| crystal | space group | system | functional | remark | result | lab value |
|---|---|---|---|---|---|---|
| H$_4$ScNF$_4$ | No. 140 | at p = 4 GPa | r2SCAN+D3(BJ) | doubtful | electron effective mass 0.98 m_0 | - |
| SnO$_2$ | No. 154 | - | DFT (PBEsol) | doubtful | hole effective mass (harmonic mean over directions) 3.930 m_0 | - |
| ordered Sn$_{0.5}$Ge$_{0.5}$Se$_{0.5}$Te$_{0.5}$ | No. 6 | ε_[010] = +0.8%, uniaxial | HSE06@PBE | - | calculated lowest direct band-gap energy E$_{dir}$ 0.931 eV | - |
| antifluorite Cu$_2$Te | - | at p = 6 GPa | revTPSS | doubtful | average DOS within approximately ±0.2 eV of the Fermi level 0.029 states/eV per atom | - |
| B2 NiMn | Pm-3m | at 10 GPa | DFT (PBEsol) | - | magnetic moment 2.1 Bohr magnetons per atom | - |
| ordered CdS$_{0.5}$Se$_{0.5}$ | No. 160 | - | HSE06@PBE | - | calculated electronic band gap 1.5 eV | - |
| KRbCu$_2$O$_3$ | No. 166 | - | HSEsol | - | calculated electronic band gap 0.0 eV | - |
| CsF | No. 216 | - | DFT (r2SCAN) | - | cell volume per atom 36 Å3/atom | CsF (Fm-3m): volume = 27.11 Å³/atom (diffraction) |
| SnGe2O6 | C2 | -2.4% biaxial strain in the (001) plane | TPSS | doubtful | hole effective mass (harmonic mean over directions) 4.081 m_0 | - |
| Rb$_2$K$_2$Co$_3$O$_6$ | No. 12 | - | PBE+U | - | magnetic moment 0.4 Bohr magnetons per atom | - |
| In$_4$NPAs$_2$ | No. 160 | - | PET-MAD-S 1.6 (machine-learned potential) | - | lowest Γ-point phonon frequency excluding acoustic modes (imaginary reported as negative) 35.20 cm-1 | - |
| InBAlN3 | P21 | -3.6% uniaxial strain along [010], other dimensions held | DFT (PBE) | - | calculated lowest direct band-gap energy E$_{dir}$ 2.670 eV | - |
| zincite (ZnO) | - | +3% biaxial (11$\bar{2}$0) strain at constant perpendicular cell length | PET-OMAD-S (machine-learned potential) | - | E$_{strained}$ − E$_{unstrained}$ 19.57 meV per atom; mean biaxial stress (tension positive) 8.391 GPa | - |
| ordered W$_{0.75}$Mo$_{0.25}$Se$_{0.5}$Te$_{1.5}$ | No. 6 | (001)-plane biaxial strain: -4.5% | SCAN | - | calculated electronic band gap 0.0 eV | - |
| Al$_4$C$_2$Ge | No. 160 | - | PET-MAD-S 1.6 (machine-learned potential) | without LO-TO splitting | ω$_{max}$(Γ) 830 cm-1 | - |
| Cu2ZnSnS4 | I-4 | - | vdW-DF-cx | - | cell volume per atom 20 Å3/atom | volume = 20.02 Å³/atom (293 K, diffraction) |
| orthorhombic NiGe | - | (010)-plane biaxial strain: -1% | DFT (LDA) | - | average DOS within approximately ±0.2 eV of the Fermi level 0.315 states/eV per atom | - |
| CoCu | P63/mmc | +1% biaxial strain in the (0001) plane | DFT (PBEsol) | - | average DOS within approximately ±0.2 eV of the Fermi level 0.978 states/eV per atom; avg. Fermi velocity v$_F$ 3.198 10⁵ m/s; spin polarisation near the Fermi level -64.38 %; highest spin magnetic moment among all atomic sites 1.564 Bohr magnetons; E$_{strained}$ − E$_{unstrained}$ 2.621 meV per atom; mean biaxial stress (tension positive) 4.368 GPa | - |
| CuInS2 | P63/mmc | - | SevenNet-l3i5 (machine-learned potential) | - | bulk modulus B$_0$ 54 GPa | CuInS2 (chalcopyrite, I-42d): bulk modulus = 71.1 GPa |
| PtS | No. 131 | strained +3.6% in shear between [110] and [001] | DFT (r2SCAN) | - | lowest Γ-point phonon frequency excluding acoustic modes (imaginary reported as negative) 107.8 cm-1 | - |
| SiS2-type BeCl$_2$ | - | ε_[001] = +4.5%, uniaxial | rev-vdW-DF2 | - | electron effective mass 0.43 m_0 | - |
| ordered AlP$_{0.5}$As$_{0.5}$ | No. 156 | (0001)-plane biaxial strain: +3.6% | DFT (LDA) | - | cell volume per atom 22 Å3/atom | - |
| ordered PbS$_{0.5}$Se$_{0.5}$ | No. 129 | ε_[001] = -1.6%, uniaxial | DFT (r2SCAN) | - | cell volume per atom 28 Å3/atom | - |
| FeCoPtNi | No. 47 | - | DFT (PBEsol) | - | average DOS within approximately ±0.2 eV of the Fermi level 0.715 states/eV per atom; spin polarisation near the Fermi level -41.38 %; highest spin magnetic moment among all atomic sites 2.844 Bohr magnetons | - |